Computed values

[SevenNet-0 (machine-learned potential)] tetragonal Hf2Rh in I4/mmm, tetragonal: volume = 18.9 Å³/atom
[evGW0@r2SCAN] monoclinic As4LaSc3Se4 in Pm, monoclinic, under biaxial strain of +0.75% in the (010) plane: calculated smallest direct gap = 0.952 eV
[HSE06 hybrid DFT] orthorhombic calcium dibromide (CaBr2) in Pnma, orthorhombic: density = 3.149 g/cm³, mean distance to the nearest neighbour = 2.910 Å, lattice constant a = 14.24 Å, lattice constant b = 4.324 Å, lattice constant c = 6.844 Å, mean distance from the Br site to its 3 nearest neighbours = 2.914 Å [experiment: CaBr2 (Pnnm): density 3.35 g/cm³ (298 K)]
[vdW-DF-C09] orthorhombic MoNbTe4 in Amm2, orthorhombic, uniaxial [100] strain of -1.6%: density of states within about 0.2 eV of the Fermi level = 0.641 states/eV per atom
[EAM (force field)] tetragonal Fe3Ni5 in P4/mmm, tetragonal, at 6 GPa: volume = 10.2 Å³/atom
[PET-OMat-S (machine-learned potential)] cubic GdLa6Se8 in Fm-3m, cubic, under biaxial strain of -2.4% in the (001) plane: energy relative to the unstrained cell = 17.62 meV/atom, mean in-plane stress, positive in tension = -4.191 GPa
[MACE-MPA-0 (machine-learned potential)] Cr2Pt2AgAu3 in Fmmm: shear modulus (Hill average) = 47.81 GPa, Young's modulus (Hill average) = 129.9 GPa, Poisson's ratio (Hill average) = 0.358, longitudinal speed of sound in a polycrystal = 3.813 km/s, transverse speed of sound in a polycrystal = 1.793 km/s, elastic Debye temperature = 235.3 K
[Tersoff (force field)] beta-beryllium monoxide: volume = 7.9 Å³/atom [experiment: volume 6.97 Å³/atom (diffraction)]
[HSE06 hybrid DFT] orthorhombic Cd3MgSe3Te in Amm2, orthorhombic: calculated band gap = 1.52 eV
[PET-OMat-S (machine-learned potential)] orthorhombic Co3Cu6TiZr2 in Fmmm, orthorhombic, under biaxial strain of -1.6% in the (001) plane: volume = 13.1 Å³/atom
[HSE06 hybrid DFT] monoclinic Cd2K2PbTe4 in C2/m, monoclinic, +2% [100] uniaxial strain, lateral dimensions fixed: calculated band gap = 1.72 eV
[r2SCAN meta-GGA] orthorhombic Ge4La2LiNi in Amm2, orthorhombic: lattice constant a = 4.222 Å, lattice constant b = 4.341 Å, lattice constant c = 17.40 Å, density = 6.603 g/cm³, mean distance to the nearest neighbour = 2.607 Å